Calculated properties

With r2SCAN, we obtain for Cu3Ir (C2/m, #12) (biaxially strained by -1% in the (001) plane) a maximum distance from Cu to its first-shell neighbors of 2.634 Å and a strain perpendicular to the (001) plane of 1.419 %.
Calculations on ZnCoRhTa (F-43m, #216) (biaxially strained by +2.4% in the (110) plane) with PBEsol yield a density ρ of 12.29 g/cm³, an average nearest-neighbor distance ⟨dNN⟩ of 2.565 Å, a min. Rh–1NN distance of 2.583 Å, a maximum distance from Rh to its first-shell neighbors of 2.652 Å and a strain perpendicular to the (110) plane of -2.716 %.
With r2SCAN, we obtain for ordered Ta0.5Nb0.5 (Pmm2, #25) a formation energy from the elements of 0.0 eV/atom.
With PBEsol, we obtain for cubic perovskite BaSiO3 (Pm-3m) a bulk modulus K of 200 GPa.
Calculations on In2Ga4TeS3Se2 (Cm) with GLLB-SC yield a conduction-band effective mass of 0.30 m_e.
Calculations on FeCaTeO6 (P312, #149) (collinear up-up-down state) with HSE06 (remark: doubtful) yield a relative energy ΔE (FM start = 0) of -0.310 meV per Fe atom.
With LAK, we obtain for Al2Ga3N4P (R3m, #160) (under 9 GPa) a density of states within about 0.2 eV of the Fermi energy of 0.062 states/eV per atom.
With r2SCAN, we obtain for Cu7Ni5 (P3m1, #156) (biaxially strained by +2.4% in the (0001) plane) a calculated band gap of 0.0 eV.
With PET-OMat-S (machine-learned potential), we obtain for Al7P4Sb3 (R3) (-3% biaxial strain in the (11-20) plane) an atomic volume of 23 Å3/atom.
As measured, unstrained Bi2O3 (P-421c) has a volume of 16.91 Å³/atom (diffraction). With PBEsol, we obtain for Bi2O3 (P-421c) (-0.5% uniaxial strain along [110]) an atomic volume of 17 Å3/atom.
Calculations on Ru3Si (Fm-3m, #225) with r²SCAN+SOC yield a total magnetic moment per atom of 0.8 μB/atom.
With PBEsol, we obtain for TiGa4O8 (C2/m, #12) (+1.5% [001]/[010] shear strain) a threshold energy for strong absorption (10 per micrometer) of 3.589 eV, a reflectance (589 nm) of 15.13 %, an optical constant n at 589 nm of 2.273, a 589 nm extinction coefficient of 0.000, an optical constant n at 193 nm of 2.139 and a 193 nm extinction coefficient of 0.741.
Calculations on NiVLu2O6 (R-3, #148) with r2SCAN yield a maximum site-projected spin moment of 1.618 Bohr magnetons.
With PET-OMat-S (machine-learned potential), we obtain for Ga4CuRh5 (P4/mmm, #123) a formation energy from the elements of -0.5 eV/atom.
Calculations on BiPbAu (Fddd, #70) with MACE-MPA-0 (machine-learned potential) yield a formation energy from the elements of 0.0 eV/atom.
Calculations on Zr3Bi4O12 (I4/mmm, #139) with r²SCAN+D3(BJ) yield a harmonic mean of the directional hole effective masses of 1.614 m_e.